Calculated properties

Compound; Space group; Case; Functional; Volume [Å³/atom]; lab value
B2 iron rhodium; -; -; GGA-PBE; 13.6; volume = 13.41 Å³/atom (diffraction)
ordered MoSe1.5Te0.5; P3m1, No. 156; -; DFT-LDA; 20.9; -
YInN2; P4/mmm, No. 123; -; GGA-PBEsol; 13.7; -
Sr3HfRuO7; I4mm, No. 107; ε_biax = +1.6% in the (001) plane; MACE-MPA-0 (machine-learned potential); 14.6; -
In3NSb2; P3m1, No. 156; -; GGA-PBEsol; 27.5; -
ordered W0.75Mo0.25O3; I4mm, No. 107; ε_biax = +1.2% in the (001) plane; GGA-PBEsol; 14.1; -
2H-Si0.5Ge0.5; -; -; GGA-PBE; 22.1; -
Cr3Fe3GaBi; Pm, No. 6; uniaxial strain ε = -1.5% along [100]; PET-OMat-S (machine-learned potential); 14.0; -
Ruddlesden-Popper Sr2HfO4; -; uniaxial strain ε = -2% along [100]; PET-OMAD-S (machine-learned potential); 14.8; -
TiSiN2O; Cc; -; SevenNet-0+D3(BJ) (machine-learned potential); 14.2; -
AlB5P6; P-62m, No. 189; 6 GPa; PBE+D3(BJ); 14.3; -
SnSi4Ge5; I-4m2; -; SevenNet-0 (machine-learned potential); 23.2; -